Computed values

Al₆P₃AsSb₂ (#156) by DFT (PBEsol) -> lowest optical phonon at the zone centre (negative if imaginary) 37.35 cm⁻¹
Al₆P₄SbAs (#21) by GFN1-xTB (tight binding) -> shear modulus (Hill average) 29.89 GPa, Young's modulus (Hill average) 78.37 GPa, Poisson's ratio (Hill average) 0.311, Vickers hardness (empirical estimate) 4.514 GPa, longitudinal speed of sound in a polycrystal 5.982 km/s, transverse speed of sound in a polycrystal 3.134 km/s
Tl₂PdF₃Br (#38), strained +2.25% in shear between [001] and [100] by HSE06 hybrid DFT -> calculated band gap 2.90 eV
CdZnO2 (P3m1) by MACE-MPA-0 (machine-learned potential) -> formation energy -1.31 eV/atom
epsilon-Ti₂N (#136), biaxial ε∥ = -2.4%, (100) plane by GFN1-xTB (tight binding) -> volume 12.3 Å³/atom [experiment: unstrained Ti2N (P42/mnm): volume 12.37 Å³/atom (diffraction)]
RbAgSiCl₆ (#149), at 4 GPa by DFT (PBEsol) -> volume 24.1 Å³/atom
AuPd5Sn6 (P-3m1) by r2SCAN meta-GGA -> volume 20.6 Å³/atom
SnHg3S4 (I-42m) by DFT (PBEsol) -> density 6.481 g/cm³, mean distance to the nearest neighbour 2.582 Å
La2Rh4FeBi3 (P-4m2) by HISS (remark: not the ground state; doubtful) -> volume 21.9 Å³/atom
ZnSiP₂ (#33), uniaxial strain ε = -0.75% along [100] by DFT-LDA -> calculated smallest direct gap 1.286 eV [experiment: unstrained ZnSiP2 (I-42d): smallest direct gap 2.96 eV (300 K, electroreflectance)]
C₇H₅P (#7), at 1.5 GPa by MACE-MPA-0+D3(BJ) (machine-learned potential) -> volume 10.5 Å³/atom
Ag4Sn (R-3m) by MACE-MPA-0 (machine-learned potential) -> bulk modulus 62 GPa